Simulation summary

Formula & Space group & System & Method & Remark & Result & measured \\
\hline
ScAlN2 & P4/mmm & neutral Al vacancy, 32-atom cell, from the pure elements & MACE-MPA-0 (machine-learned potential) & - & formation enthalpy 4.98 eV & - \\
rock salt AlAs & Fm-3m, no. 225 & neutral V$_{As}$ defect, supercell of 54 atoms, under aluminum-rich conditions & vdW-DF-cx & doubtful: it includes the strain energy of another functional's geometry & formation enthalpy 1.02 eV & - \\
NiAs-type SnCu & - & neutral V$_{Sn}$ defect, supercell of 32 atoms, under copper-rich conditions & DFT (PBEsol) & doubtful & formation enthalpy 1.83 eV & - \\
IrPtSi$_2$(001) & P2$_1$/m, no. 11 & film 18.1 angstroms in thickness & r2SCAN+SOC & - & density of states within about 0.2 eV of the Fermi energy 0.211 states/eV per atom & - \\
B2 NiAl(110) & Pm-3m, no. 221 & film 4.1 angstroms in thickness & MEAM (force field) & - & surface energy per unit area 1.65 J m⁻² & - \\
rock salt YBi(001) & - & film 9.4 angstroms in thickness & WC & doubtful: it includes the strain energy of another functional's geometry & surface energy per unit area 0.60 J m⁻² & - \\
In$_2$SeS & Pm, no. 6 & Sb$_{S}$ defect (site 2 of 2), 1 of 8 replaced & DFT-LDA & doubtful: it includes the strain energy of another functional's geometry & energy of substitution 1.94 eV & - \\
AuSe & C2/m & (010) surface, 7.5 Å film & revPBE & - & density of states within about 0.2 eV of the Fermi energy 0.293 states/eV per atom & - \\
GeSi$_9$ & Cm, no. 8 & neutral V$_{Si}$ defect (site 9 of 9), 30-site supercell & DFT (PBEsol) & - & average outward relaxation of the first-neighbor shell around the defect -0.329 Å; maximum change in position of a host atom 0.457 Å & - \\
LiC & Immm & - & DFT (PBE) & - & unit cell dimension a 3.627 Å; unit-cell edge length b 4.829 Å; cell parameter along the c axis 5.366 Å & a = 3.656, b = 4.834, c = 5.442 Å (single crystal, powder X-ray diffraction, on the paper's own axes) \\
InSb(010) & Pmmn, no. 59 & film 12.0 angstroms in thickness & DFT (PBE) & - & mean distance to the closest neighbouring atom 3.081 Å; height difference between the highest and lowest nuclei in the film 9.787 Å; minimum distance between any two atoms 3.080 Å & - \\
B1 AgCl(001) & - & film 14.0 angstroms in thickness & DFT-LDA & doubtful: it includes the strain energy of another functional's geometry & surface energy per unit area 0.36 J m⁻² & - \\
stishovite (SiO$_2$) & P4$_2$/mnm, no. 136 & (100) surface plane, film 6.4 angstroms in thickness & PBE+D3 & - & ionization energy 8.71 eV & SiO2 (amorphous): ionisation energy = 9.4 eV \\
SrSnO2 & P21/m & - & GLLB-SC & - & calculated lowest direct bandgap 3.816 eV & - \\
R8 Ge & R-3 & (11-20) surface, 17.5 Å film, hydrogen-capped & DFT (PBEsol) & doubtful: it includes the strain energy of another functional's geometry & excess energy per unit surface area vs. the bulk and free H$_2$ molecules 0.471 J m⁻² & - \\
HfTiS$_2$Se$_2$ & P-3m1, no. 164 & neutral Ti$_{i}$ defect, 24-site supercell, all Δμ = 0 relative to the elemental phases & SevenNet-0 (machine-learned potential) & doubtful: it includes the strain energy of another functional's geometry & formation enthalpy -2.33 eV & - \\
MoS$_2$ & - & 2D sheet & DFT (PBE) & - & unit cell dimension a 3.183 Å; separation of the outermost nuclei along the surface normal 3.126 Å & - \\
ZrPtSi(001) & Pnma, no. 62 & film 7.5 angstroms in thickness & DFT (PBEsol) & - & surface energy per unit area 2.54 J m⁻² & - \\
CsLiBr$_2$ & P4/nmm, no. 129 & - & HSE06@PBE & - & calculated lowest direct bandgap 5.498 eV & - \\
Ga$_2$Al$_2$P$_3$Sb & R3m, no. 160 & Te$_{Sb}$ defect, 1 of 4 replaced & PET-MAD-S 1.6 (machine-learned potential) & - & energy of substitution -0.54 eV & - \\
VNbO$_5$ & P1, no. 1 & - & PBEsol+U & - & average volume per atom 13.0 Å³/atom & - \\
BiSb$_3$Se$_3$Te$_3$ & Cm, no. 8 & - & PET-OMAD-S+D3(BJ) (machine-learned potential) & - & bulk modulus B$_0$ 47 GPa & - \\
TiSi & - & film, in (001) orientation,, ~10 Å thick, outermost Si replaced by Cu & DFT (PBE) & - & magnetic moment 0.09 μ_B/atom & - \\
GaAl2P3 & P3m1 & - & DFT-LDA & - & elastic constant C$_{44}$ 45.36 GPa & - \\